{"compound": "Cs₄Te₂Se₃S", "space_group": "P1", "method": "r2SCAN+rVV10", "volume [Å³/atom]": 37.8}
{"compound": "ZrMoC2", "space_group": "P63/mmc", "method": "DFT-r2SCAN", "volume [Å³/atom]": 11.4}
{"compound": "WO₂(SeO₃)", "space_group": "P2₁/m", "method": "r2SCAN+D4", "net magnetic moment μ [μ_B/atom]": 0.00}
{"compound": "Tl2Ba2Bi2Mg11F34", "space_group": "P-1", "system": "temperature: 300", "method": "Boltzmann equation in PET-MAD, on a structure that the potential relaxed and DFT didn't", "MLIP-BTE ⟨κ_lat⟩ at 300 K [W m-1 K-1]": 1.09, "BTE-calculated κ_latt in the direction of easiest heat flow at 300 K (ML interatomic potential) [W m-1 K-1]": 1.18, "lowest directional lattice thermal conductivity at 300 K from the Boltzmann transport equation with a machine-learning interatomic potential [W m-1 K-1]": 0.97, "anisotropy factor κ_lat(max)/κ_lat(min) at T = 300 K from the BTE with MLIP force constants": 1.21, "MLIP-BTE average κ_lat at 300 K with no isotope scattering [W m-1 K-1]": 1.10, "mode-averaged relative phonon linewidth ⟨Γ/ω⟩ (MLFF + BTE, 300 K) [%]": 4.43}
{"compound": "MgSnN2", "space_group": "I-42d", "experiment": "MgSnN2 (alloy, Fm-3m): band gap = 2.3 eV", "method": "r2SCAN+rVV10", "calculated bandgap [eV]": 1.49}
{"compound": "titanium tungsten phosphide TiWP₂", "space_group": "P-6m2", "method": "r2SCAN, with independent particles", "imaginary part of the film's refractive index at 365 nm": 2.43, "Re(ñ) of the film at 365 nm": 2.73}
{"compound": "Sc2Se3", "space_group": "Fddd", "experiment": "band gap = 2.13 eV", "method": "DFT-HSE06", "calculated bandgap [eV]": 1.46}
{"compound": "SnGeS₂", "space_group": "Cmcm", "method": "DFT-HSE06", "calculated bandgap [eV]": 1.10}
{"compound": "Si₃PON₅", "space_group": "P1", "method": "first-order quasi-harmonic phonons in HSE06 (with r2SCAN's k-mesh correction)", "fraction of the positive expansion contribution compensated by NTE modes (mode Grüneisen parameter γi < 0) at 300 K, calculated with HSE06 [%]": 30, "HSE06 a-axis CTE at 300 K [10⁻⁶/K]": 0.2, "HSE06 linear thermal expansivity parallel to b at T = 300 K [10⁻⁶/K]": 0.2, "coefficient of linear thermal expansion αc along c at 300 K calculated with the HSE06 hybrid functional [10⁻⁶/K]": 1.7, "minimum linear thermal expansion coefficient over all directions at 300 K (HSE06) [10⁻⁶/K]": -0.5, "maximum linear thermal expansion coefficient over all directions at 300 K (HSE06) [10⁻⁶/K]": 2.2}
{"compound": "Ga₄Sb₃As", "space_group": "P-43m", "experiment": "GaAs0.25Sb0.75 (alloy, F-43m): band gap = 0.68 eV (polycrystal, 300 K, optical)", "method": "HSE06 with spin-orbit coupling", "calculated bandgap [eV]": 0.25}
{"compound": "pyrochlore Gd₂Sn₂O₇", "method": "DFT-r2SCAN", "modulus of elasticity in shear [GPa]": 99, "modulus of elasticity [GPa]": 251}
{"compound": "Mg2GeO4", "space_group": "Fd-3m", "system": "bands: hse06, direction: fastest, kelvin: 300, field: 100, length: 50", "method": "ensemble Monte Carlo (on r2SCAN's valleys corrected by HSE06)", "transient electron drift velocity averaged over the initial 50 nm at 100 kV/cm [10⁷ cm/s]": 1.12, "electron mobility parallel to the electric field (Monte Carlo) [cm²/(V s)]": 290}
{"compound": "nickel rhodium oxide NiRhO₃", "space_group": "R-3", "method": "DFT-r2SCAN", "net magnetic moment μ [μ_B/atom]": 0.60}
{"compound": "lutetium nickel oxide LuNiO₃", "space_group": "Pnma", "system": "double counting: following, bands: r2scan, kelvin: 600, wavelength: 5000", "method": "r2SCAN+DMFT at 600 K with no U on the anions", "paramagnetic gap from the DMFT optics calculation [eV]": 0.0, "reflectivity at 5000 nm (DMFT) [%]": 81, "optical absorption coefficient α at λ = 5000 nm (DMFT) [per μm]": 19.6, "DMFT optical conductivity integrated up to 0.5 eV, normalized to the band-structure value [%]": 63, "solar-weighted absorptance of a smooth, flat surface from dynamical mean-field theory [%]": 70, "DMFT luminous transmittance of a 10 nm thick metallic film [%]": 58}
{"compound": "niobium vanadium oxide Nb₆V₃O₁₁", "space_group": "P-3m1", "method": "DFT-r2SCAN", "ρ [g cm⁻³]": 6.47, "decomposition energy ΔEd (compound minus competing phases) [meV/atom]": 23, "atomisation energy per atom [eV atom⁻¹]": 6.61}
{"compound": "manganese titanium oxide MnTiO₄", "space_group": "Pmc2₁", "method": "HSE06, on the structure from r2SCAN+U, of the electrons alone, at long wavelengths", "birefringence δ": 0.561, "refractive index": 2.476}